Computed values

crystal; space group; system; functional; remark; result; experimental value
rhombohedral Zn2GeO4; -; -; DFT (r2SCAN); -; "lattice constant a 14.25 Å; lattice constant c 9.515 Å; density 4.777 g/cm³; mean distance to the nearest neighbour 1.807 Å; mean distance from Zn to its 4 nearest neighbours 1.951 Å"; a = 14.27, c = 9.581 Å (diffraction), density 4.823 g/cm³ (R-3)
chalcopyrite MgSiP2; I-42d; Rh substituting for Si, 1 in 10; DFT (r2SCAN); -; "lattice constant a 5.723 Å; lattice constant c 10.17 Å; mean distance from the doped site to its 4 nearest neighbours 2.268 Å; change in volume per atom 0.180 %"; -
tetragonal cesium silver titanium sulfide Cs2Ag2TiS4; P4_2/mcm; -; DFT (r2SCAN); -; "lattice constant a 6.058 Å; lattice constant c 13.80 Å"; a = 6.024, c = 13.566 Å (153 K, diffraction)
Pt2Ni3Al5; P2/m; -; DFT (r2SCAN); -; "lattice constant a 6.513 Å; lattice constant b 2.996 Å; lattice constant c 6.575 Å; density 9.076 g/cm³; mean distance to the nearest neighbour 2.516 Å; β of the conventional cell 90.85 °"; -
hexagonal Ti-Sn compound Ti5Sn3; P6_3/mcm; Fe-for-Sn substitution (Fe_{Sn}), sublattice concentration 1/12; DFT (r2SCAN); -; "lattice constant a 7.996 Å; lattice constant c 5.409 Å; mean distance from the doped site to its 11 nearest neighbours 2.781 Å; change in volume per atom -1.556 %"; -
tetragonal Ba-Sr-Zn compound BaSr4Zn; P4/mmm; Al-for-Zn substitution (Al_{Zn}), sublattice concentration 1/4; DFT (r2SCAN); -; "lattice constant a 4.074 Å; lattice constant c 17.51 Å; mean distance from the doped site to its 8 nearest neighbours 3.432 Å; change in volume per atom 0.730 %"; -
hexagonal hafnium indium nitride Hf3InN2; P6_3/mmc; Bi-for-In substitution (Bi_{In}), sublattice concentration 1/6; DFT (r2SCAN); -; "lattice constant a 3.196 Å; lattice constant c 20.36 Å; mean distance from the doped site to its 12 nearest neighbours 3.136 Å; change in volume per atom 0.220 %"; -
tetragonal Sc-V-Ru compound Sc3VRu4; P4/mmm; Zr-for-Sc substitution (Zr_{Sc}) (14-fold site), sublattice concentration 1/12; DFT (r2SCAN); -; "lattice constant a 3.128 Å; lattice constant c 12.73 Å; mean distance from the doped site to its 14 nearest neighbours 2.930 Å; change in volume per atom 0.506 %"; -
tetragonal GeSe2; I-42d; Pt-for-Ge substitution (Pt_{Ge}), sublattice concentration 1/16; hybrid DFT (HSE06); -; "lattice constant a 6.069 Å; lattice constant c 9.328 Å; mean distance from the doped site to its 4 nearest neighbours 2.397 Å; change in volume per atom -0.151 %"; -
triclinic Sc6Ge2PS3; P-1; O-for-S substitution (O_{S}) (site 1 of 2), sublattice concentration 1/9; DFT (r2SCAN); -; "lattice constant a 3.752 Å; lattice constant b 7.542 Å; lattice constant c 8.380 Å; mean distance from the doped site to its 6 nearest neighbours 2.534 Å; change in volume per atom -2.062 %"; -
monoclinic Co-Cu compound CoCu7; P2/m; -; DFT (r2SCAN); -; "lattice constant a 4.373 Å; lattice constant b 2.532 Å; lattice constant c 8.419 Å"; -
CdSnAsSb; R3m; Li substituting for Cd, 1 in 7; DFT (r2SCAN); -; "lattice constant a 4.440 Å; lattice constant c 21.96 Å; mean distance from the doped site to its 4 nearest neighbours 2.597 Å; change in volume per atom -1.379 %"; -
MoO3-II; P21/m; -; r2SCAN+rVV10; -; "lattice constant a 3.906 Å; lattice constant b 3.677 Å; lattice constant c 7.076 Å; β of the conventional cell 103.6 °"; a = 3.954, b = 3.687, c = 7.095 Å (on the paper's own axes)
orthorhombic barium mercury selenide BaHgSe2; Pmc2_1; Cd-for-Hg substitution (Cd_{Hg}) (3-fold site), 6.25% Cd doping; hybrid DFT (HSE06); -; "lattice constant a 4.403 Å; lattice constant b 15.05 Å; lattice constant c 7.688 Å; mean distance from the doped site to its 3 nearest neighbours 2.633 Å; change in volume per atom -0.046 %"; -
PdSn6Bi2; P31m; -; DFT (PBEsol); -; "lattice constant a 8.125 Å; lattice constant c 4.196 Å"; -
rhombohedral In3Ga2PSb4; R3m; Ge-for-Sb substitution (Ge_{Sb}) (site 2 of 4), sublattice concentration 1/16; DFT (r2SCAN); -; "lattice constant a 4.394 Å; lattice constant c 54.68 Å; mean distance from the doped site to its 4 nearest neighbours 2.529 Å; change in volume per atom -1.446 %"; -
trigonal WTiSi2C4; P3m1; -; DFT (r2SCAN); -; "lattice constant a 3.158 Å; lattice constant c 10.81 Å; density 5.974 g/cm³; mean distance to the nearest neighbour 1.928 Å; shortest distance between two atoms 1.851 Å"; -
monoclinic Ba-Ca-Au-In compound BaCaAu2In2; C2/m; -; DFT (r2SCAN); -; "lattice constant a 8.457 Å; lattice constant b 4.853 Å; lattice constant c 8.062 Å; density 8.040 g/cm³; mean distance to the nearest neighbour 3.027 Å; mean distance from Ba to its 14 nearest neighbours 3.773 Å"; -
TaCoAl2; P4/mmm; -; DFT (r2SCAN); -; "lattice constant a 2.841 Å; lattice constant c 6.850 Å"; -
tetragonal copper iron selenide CuFeSe2; P-42m; -; DFT (PBEsol); -; "lattice constant a 5.347 Å; lattice constant c 5.324 Å"; -
La4GePTe2; P2/m; Br substituting for P, 1 in 4; DFT (r2SCAN); -; "lattice constant a 7.699 Å; lattice constant b 4.462 Å; lattice constant c 7.891 Å; mean distance from the doped site to its 6 nearest neighbours 3.222 Å; change in volume per atom 0.338 %"; -
tetragonal Fe2TeO6; P4_2/mnm; N-for-O substitution (N_{O}) (site 2 of 2), 4.17% N doping; DFT (r2SCAN); -; "lattice constant a 4.630 Å; lattice constant c 9.068 Å; mean distance from the doped site to its 3 nearest neighbours 1.941 Å; change in volume per atom -0.146 %"; -
HfNb2TiO8; Imm2; -; DFT (r2SCAN); -; "lattice constant a 6.741 Å; lattice constant b 6.741 Å; lattice constant c 6.175 Å; density 6.393 g/cm³; mean distance to the nearest neighbour 2.018 Å; shortest distance between two atoms 1.999 Å"; -
tetragonal Pd-Zn-Bi compound Pd5ZnBi; P4/mmm; -; DFT (r2SCAN); doubtful: the k-mesh, or the interpolation on it, may be too coarse; "lattice constant a 3.965 Å; lattice constant c 7.628 Å"; -